ErBi2O4Br (P4/mmm): theory against experiment

Volume. Calculations give 16.93 Å³/atom with r²SCAN+rVV10, 17.19 Å³/atom with r²SCAN and 17.74 Å³/atom with PBE. Experiment gives 17.02 Å³/atom (diffraction).